Computed values

AuGaSTe (No. 24) by DFT-r2SCAN -> lowest zone-center optical phonon frequency (negative if imaginary) -40.65 cm^-1
MnTa₂V₂W (No. 99) by DFT-r2SCAN -> V/N 14.8 A^3/atom
CrNNb (No. 129), +2% [001] uniaxial strain by DFT-HSE06 -> V/N 11.0 A^3/atom [experimental value: unstrained CrNNb (P4/nmm): volume = 11.36 Å³/atom (diffraction)]
CaP₂Ru₂Sr (No. 74) by DFT-HSE06 -> enthalpy of formation -0.97 eV atom⁻¹
S₃Se₃Sn₂Ti (No. 156) by HSE06+D3(BJ) (remark: doubtful: it includes the strain energy of another functional's geometry) -> enthalpy of formation -0.77 eV atom⁻¹
MoSi₂Ta₂Zr (No. 42) by DFT (LDA) -> electronic DOS in a window of about ±0.2 eV centered on the Fermi energy 0.628 states/eV per atom
BiHgP (No. 156) by PET-OMAD-S (machine-learned potential) -> stiffness matrix element C44 16.72 GPa, Poisson's ratio (Voigt–Reuss–Hill average) 0.316, longitudinal acoustic velocity (polycrystalline average) 2.442 km s⁻¹, polycrystalline shear wave velocity 1.268 km s⁻¹, Debye temperature derived from elastic moduli 145.2 K
AuCs₂F (No. 166) by DFT-PBEsol -> lowest zone-center optical phonon frequency (negative if imaginary) 44.26 cm^-1